{"formula": "AgNb", "sg": "Pmma", "xc": "r2SCAN", "E_f [eV/atom]": 0.29}
{"formula": "Al3Co", "sg": "Pm-3m", "case": "uniaxially strained by -1.5% along [111]", "xc": "PBEsol", "remark": "doubtful", "mean magnitude of the group velocity on the Fermi surface [10⁵ m/s]": 5.512, "σ (uniaxial, tension positive) [GPa]": -2.965}
{"formula": "AlInSc3N5", "sg": "R3m", "case": "+3.6% (0001) biaxial strain", "xc": "rSCAN", "calculated bandgap [eV]": 1.24}
{"formula": "Ga3NPAs", "sg": "Cm", "xc": "PBEsol", "E_f [eV/atom]": -0.30}
{"formula": "CdZnTe2", "sg": "P3m1", "case": "+2% biaxial strain in the (0001) plane, other dimensions held", "xc": "bond-order (force field)", "strain energy per atom [meV atom⁻¹]": 8.062, "mean biaxial stress (tension positive) [GPa]": 1.988}
{"formula": "Ge2Sn3Si3", "sg": "R3m", "xc": "PBE", "mean atomic volume [Å³/atom]": 27.1}
{"formula": "TiHfPb2O6", "sg": "I4mm", "case": "-2% (100) biaxial strain", "xc": "r2SCAN", "mean atomic volume [Å³/atom]": 12.9}
{"formula": "zirconium germanate", "sg": "P2/c", "xc": "r²SCAN+D3(BJ)-ATM", "remark": "doubtful", "directional harmonic mean hole mass ⟨1/mh*⟩⁻¹ [m_0]": 2.383}
{"formula": "orthorhombic CsPbCl3", "sg": "Pnma", "xc": "LDA", "remark": "doubtful: it includes the strain energy of another functional's geometry", "E_f [eV/atom]": -1.64}
{"formula": "wurtzite AlN", "sg": "P63mc", "case": "+0.8% uniaxial strain along [11-20]", "xc": "PBEsol", "remark": "without LO-TO splitting", "top zone-centre optical mode [cm^-1]": 713, "experiment": "AlN (F-43m): highest zone-centre phonon = 646 cm⁻¹ (film, infrared spectroscopic ellipsometry)"}
{"formula": "BaCaW2O8", "sg": "I-4", "xc": "PBE0@PBE", "calculated bandgap [eV]": 6.85}
{"formula": "CdMn3O6", "sg": "Cmmm", "xc": "PBE+U", "largest local magnetic moment (spin contribution) [μ_B]": 3.890}
{"formula": "Sn2AlCuO6", "sg": "R3", "xc": "PBEsol", "remark": "doubtful", "DOS near EF (about ±0.2 eV) [states/eV per atom]": 0.142}
{"formula": "Ti7C3N4", "sg": "I4mm", "xc": "PET-OMat-S (machine-learned potential)", "mean atomic volume [Å³/atom]": 9.9}
{"formula": "AlBNAs", "sg": "P-6m2", "case": "at 3 gigapascals", "xc": "PBE+D3(BJ)", "a [Å]": 3.239, "c [Å]": 6.088, "ρ [g/cm³]": 3.804, "average nearest-neighbor distance ⟨dNN⟩ [Å]": 1.870, "distance from arsenic to the closest atom in its first coordination shell [Å]": 1.870, "first-shell As bond distance (max.) [Å]": 1.870}
{"formula": "AlScLa2O6", "sg": "I4/m", "xc": "PBEsol", "directional harmonic mean hole mass ⟨1/mh*⟩⁻¹ [m_0]": 1.019}
{"formula": "NiCoIn", "sg": "P63/mmc", "xc": "PBE", "total magnetic moment per atom [Bohr magnetons per atom]": 0.33}
{"formula": "PbGe2Se3", "sg": "Immm", "xc": "r2SCAN", "remark": "doubtful: it includes the strain energy of another functional's geometry", "E_f [eV/atom]": -0.29}
{"formula": "WMo3S8", "sg": "P-6m2", "xc": "LDA", "calculated lowest direct band-gap energy E_dir [eV]": 1.411}
{"formula": "hexagonal close-packed rhodium", "xc": "PBEsol", "remark": "without LO-TO splitting", "top zone-centre optical mode [cm^-1]": 253}
{"formula": "AgK5S3", "sg": "P-62m", "xc": "LDA", "remark": "doubtful", "directional harmonic mean hole mass ⟨1/mh*⟩⁻¹ [m_0]": 3.889}
{"formula": "Ir8GeSi7", "sg": "R3", "xc": "vdW-DF-cx", "remark": "doubtful: it includes the strain energy of another functional's geometry", "E_f [eV/atom]": -0.54}
{"formula": "CrWS2Se2", "sg": "P3m1", "case": "-3% (0001) biaxial strain", "xc": "PBE+D3(BJ)", "frequency of the lowest Γ-point optical mode (negative values denote imaginary frequencies) [cm^-1]": 33.41}
{"formula": "platinum silicide", "sg": "P2_13", "xc": "PBE", "DOS near EF (about ±0.2 eV) [states/eV per atom]": 0.262}
{"formula": "MAB phase Mo2AlB2", "sg": "Cmmm", "xc": "PBEsol", "bulk modulus K [GPa]": 250}
{"formula": "Al3Ga2InN6", "sg": "Cm", "case": "+2.4% (010) biaxial strain", "xc": "PET-OMat-S (machine-learned potential)", "strain energy per atom [meV atom⁻¹]": 14.66, "mean biaxial stress (tension positive) [GPa]": 8.153}
{"formula": "WMoO4", "sg": "Cmmm", "xc": "PET-OMAD-S (machine-learned potential)", "bulk modulus K [GPa]": 277}
{"formula": "Ga2AlP3O12", "sg": "C2", "case": "uniaxially strained by +2% along [010]", "xc": "PBE", "first-shell P bond distance (max.) [Å]": 1.549, "mean ε_trans [%]": -0.372}
{"formula": "wurtzite cadmium selenide", "sg": "P6_3mc", "xc": "B3PW91", "calculated bandgap [eV]": 1.79, "experiment": "band gap = 1.8 eV (hexagonal)"}
{"formula": "TiFe", "sg": "Pm-3m", "xc": "PBEsol", "remark": "without LO-TO splitting", "top zone-centre optical mode [cm^-1]": 252}
{"formula": "wurtzite GaP", "sg": "P63mc", "xc": "PET-MAD-S 1.6 (machine-learned potential)", "remark": "without LO-TO splitting", "top zone-centre optical mode [cm^-1]": 364, "experiment": "GaP (F-43m): highest zone-centre phonon = 364.2 cm⁻¹ (far-infrared ellipsometry)"}
{"formula": "L10 FeNi", "sg": "P4/mmm", "xc": "EAM (force field)", "mean atomic volume [Å³/atom]": 10.3, "experiment": "volume = 11.49 Å³/atom (diffraction)"}